Computed values

YRu6P4 [P-6m2]; DFT (r2SCAN); phonon resistivity ρph perpendicular to c at room temperature: 65.81 μΩ-cm; 300 K lattice-scattering resistivity along c: 20.35 μΩ-cm; EPC constant λ: 0.346; electron mean free path λ (300 K): 6.283 nm
Zr₂NTe [P6₃/mmc]; DFT (r2SCAN); phonon resistivity ρph perpendicular to c at room temperature: 31.26 μΩ-cm; 300 K lattice-scattering resistivity along c: 27.25 μΩ-cm; EPC constant λ: 0.525; electron mean free path λ (300 K): 5.314 nm
AlZr₂Sc [I4/mmm]; DFT (r2SCAN); phonon resistivity ρph perpendicular to c at room temperature: 35.49 μΩ-cm; 300 K lattice-scattering resistivity along c: 66.98 μΩ-cm; EPC constant λ: 0.811; electron mean free path λ (300 K): 3.060 nm
ZrCuGeSi [P4/nmm]; DFT (r2SCAN); phonon resistivity ρph perpendicular to c at room temperature: 18.45 μΩ-cm; 300 K lattice-scattering resistivity along c: 36.31 μΩ-cm; EPC constant λ: 0.436; electron mean free path λ (300 K): 7.060 nm
Ag₅Hf [P6̄2m]; DFT (r2SCAN); phonon resistivity ρph perpendicular to c at room temperature: 21.66 μΩ-cm; 300 K lattice-scattering resistivity along c: 22.60 μΩ-cm; EPC constant λ: 0.455; electron mean free path λ (300 K): 6.320 nm
NiSrSiN [P4/nmm], on the lattice of SrNiGeN; DFT-PBEsol; phonon resistivity ρph perpendicular to c at room temperature: 36.55 μΩ-cm; 300 K lattice-scattering resistivity along c: 145.1 μΩ-cm; EPC constant λ: 0.360; electron mean free path λ (300 K): 5.504 nm
ordered IrGa₀.₂Al₀.₈ [P4/mmm]; DFT (r2SCAN); phonon resistivity ρph perpendicular to c at room temperature: 4.685 μΩ-cm; 300 K lattice-scattering resistivity along c: 5.102 μΩ-cm; EPC constant λ: 0.122; electron mean free path λ (300 K): 80.96 nm
In3P2As [P-3m1], +1% uniaxial strain along [0001]; DFT-PBEsol; phonon resistivity ρph perpendicular to c at room temperature: 30.52 μΩ-cm; 300 K lattice-scattering resistivity along c: 30.71 μΩ-cm; EPC constant λ: 0.909; electron mean free path λ (300 K): 3.896 nm
niobium(II) oxide [Pm3̄m], +1% uniaxial strain along [111]; DFT-PBEsol; phonon resistivity ρph perpendicular to c at room temperature: 14.93 μΩ-cm; 300 K lattice-scattering resistivity along c: 15.09 μΩ-cm; EPC constant λ: 0.470; electron mean free path λ (300 K): 9.008 nm [expt.: unstrained NbO (Pm-3m): resistivity 21 μΩ cm (295 K)]
TiZrBSe [P6̄m2]; DFT (r2SCAN); phonon resistivity ρph perpendicular to c at room temperature: 24.36 μΩ-cm; 300 K lattice-scattering resistivity along c: 134.7 μΩ-cm; EPC constant λ: 0.383; electron mean free path λ (300 K): 4.688 nm
AgCa₂Sr [P4mm]; DFT (r2SCAN); phonon resistivity ρph perpendicular to c at room temperature: 21.14 μΩ-cm; 300 K lattice-scattering resistivity along c: 17.77 μΩ-cm; EPC constant λ: 0.243; electron mean free path λ (300 K): 11.04 nm
Al₃Cu₂Mo₃ [P3m1], on the lattice of Ta3Cu2Al3; DFT (r2SCAN); phonon resistivity ρph perpendicular to c at room temperature: 95.81 μΩ-cm; 300 K lattice-scattering resistivity along c: 272.9 μΩ-cm; EPC constant λ: 0.611; electron mean free path λ (300 K): 2.155 nm
LuTiSi [P4/nmm], on the lattice of LuTiGe; DFT-PBEsol; phonon resistivity ρph perpendicular to c at room temperature: 39.45 μΩ-cm; 300 K lattice-scattering resistivity along c: 105.8 μΩ-cm; EPC constant λ: 0.316; electron mean free path λ (300 K): 3.986 nm
vanadium aluminium carbide [R3m]; DFT (r2SCAN); phonon resistivity ρph perpendicular to c at room temperature: 14.23 μΩ-cm; 300 K lattice-scattering resistivity along c: 68.61 μΩ-cm; EPC constant λ: 0.407; electron mean free path λ (300 K): 6.661 nm [expt.: V2AlC (P63/mmc): resistivity 80 μΩ cm (polycrystal, 295 K, four-probe), resistivity 26 μΩ cm (295 K)]
BaPb3-type yttrium trialuminide; DFT (r2SCAN); phonon resistivity ρph perpendicular to c at room temperature: 20.63 μΩ-cm; 300 K lattice-scattering resistivity along c: 16.70 μΩ-cm; EPC constant λ: 0.297; electron mean free path λ (300 K): 10.73 nm
Ag₄V₃ [P6/mmm]; DFT (r2SCAN); phonon resistivity ρph perpendicular to c at room temperature: 48.77 μΩ-cm; 300 K lattice-scattering resistivity along c: 72.81 μΩ-cm; EPC constant λ: 1.218; electron mean free path λ (300 K): 3.591 nm
Zr₂N [P4₂/mnm]; DFT (r2SCAN); phonon resistivity ρph perpendicular to c at room temperature: 43.90 μΩ-cm; 300 K lattice-scattering resistivity along c: 15.81 μΩ-cm; EPC constant λ: 0.409; electron mean free path λ (300 K): 5.802 nm
RhMoTiTa [P4mm]; DFT (r2SCAN); phonon resistivity ρph perpendicular to c at room temperature: 16.21 μΩ-cm; 300 K lattice-scattering resistivity along c: 32.99 μΩ-cm; EPC constant λ: 0.213; electron mean free path λ (300 K): 13.19 nm
SnScZn₂ [P4/mmm]; DFT (r2SCAN); phonon resistivity ρph perpendicular to c at room temperature: 10.15 μΩ-cm; 300 K lattice-scattering resistivity along c: 11.62 μΩ-cm; EPC constant λ: 0.271; electron mean free path λ (300 K): 14.53 nm
AlZr₂Mg [I4/mmm]; DFT (r2SCAN); phonon resistivity ρph perpendicular to c at room temperature: 32.33 μΩ-cm; 300 K lattice-scattering resistivity along c: 85.77 μΩ-cm; EPC constant λ: 0.631; electron mean free path λ (300 K): 3.250 nm
BaNiCu [P-6m2]; DFT (r2SCAN); phonon resistivity ρph perpendicular to c at room temperature: 11.11 μΩ-cm; 300 K lattice-scattering resistivity along c: 30.14 μΩ-cm; EPC constant λ: 0.154; electron mean free path λ (300 K): 13.08 nm
GaMoHf [I4mm]; DFT (r2SCAN); phonon resistivity ρph perpendicular to c at room temperature: 100.3 μΩ-cm; 300 K lattice-scattering resistivity along c: 50.49 μΩ-cm; EPC constant λ: 0.598; electron mean free path λ (300 K): 2.027 nm
Pd₅MgSe [P4/mmm]; DFT (r2SCAN); phonon resistivity ρph perpendicular to c at room temperature: 33.15 μΩ-cm; 300 K lattice-scattering resistivity along c: 20.26 μΩ-cm; EPC constant λ: 0.281; electron mean free path λ (300 K): 10.11 nm
ZnMoNb₆ [I4/mmm]; DFT (r2SCAN); phonon resistivity ρph perpendicular to c at room temperature: 49.97 μΩ-cm; 300 K lattice-scattering resistivity along c: 67.68 μΩ-cm; EPC constant λ: 1.284; electron mean free path λ (300 K): 1.821 nm
TiTaAl6 [P4/mmm]; DFT (r2SCAN); phonon resistivity ρph perpendicular to c at room temperature: 14.79 μΩ-cm; 300 K lattice-scattering resistivity along c: 18.58 μΩ-cm; EPC constant λ: 0.120; electron mean free path λ (300 K): 17.84 nm
strontium disilicide [P6₃mc], on the lattice of BaSi2; DFT-PBEsol (remark: doubtful); phonon resistivity ρph perpendicular to c at room temperature: 40.74 μΩ-cm; 300 K lattice-scattering resistivity along c: 31.73 μΩ-cm; EPC constant λ: 0.148; electron mean free path λ (300 K): 19.37 nm
Ir₂Ru [I4/mmm]; DFT (r2SCAN); phonon resistivity ρph perpendicular to c at room temperature: 6.374 μΩ-cm; 300 K lattice-scattering resistivity along c: 8.372 μΩ-cm; EPC constant λ: 0.469; electron mean free path λ (300 K): 7.341 nm
VMo5Ge2 [P-4m2], on the lattice of TiMo5Ge2; DFT-PBEsol; phonon resistivity ρph perpendicular to c at room temperature: 21.61 μΩ-cm; 300 K lattice-scattering resistivity along c: 23.02 μΩ-cm; EPC constant λ: 0.487; electron mean free path λ (300 K): 5.067 nm
SrCa2Zn2Ga2 [R-3m]; DFT (r2SCAN); phonon resistivity ρph perpendicular to c at room temperature: 38.15 μΩ-cm; 300 K lattice-scattering resistivity along c: 64.79 μΩ-cm; EPC constant λ: 0.338; electron mean free path λ (300 K): 7.699 nm
InCu₂BaS₄ [I222]; DFT-PBEsol (remark: doubtful); phonon resistivity ρph perpendicular to c at room temperature: 116.6 μΩ-cm; 300 K lattice-scattering resistivity along c: 647.7 μΩ-cm; EPC constant λ: 0.726; electron mean free path λ (300 K): 2.415 nm
Al₇Cu₂ [P3̄1m]; DFT (r2SCAN) (remark: doubtful); phonon resistivity ρph perpendicular to c at room temperature: 5.115 μΩ-cm; EPC constant λ: 0.387
ordered Ba₀.₅Sr₀.₂₅Ca₀.₂₅ [P4mm]; DFT-PBEsol (remark: doubtful); phonon resistivity ρph perpendicular to c at room temperature: 90.41 μΩ-cm; 300 K lattice-scattering resistivity along c: 95.28 μΩ-cm; EPC constant λ: 0.248; electron mean free path λ (300 K): 4.662 nm